Q: What does LAK give for otavite (CdCO3) (R-3c)?
A: The bulk modulus is 108 GPa.
Measurements on CdCO3 (R-3c) find a bulk modulus of 97 GPa (calcite structure, powder, 300 K, high-pressure energy-dispersive XRD).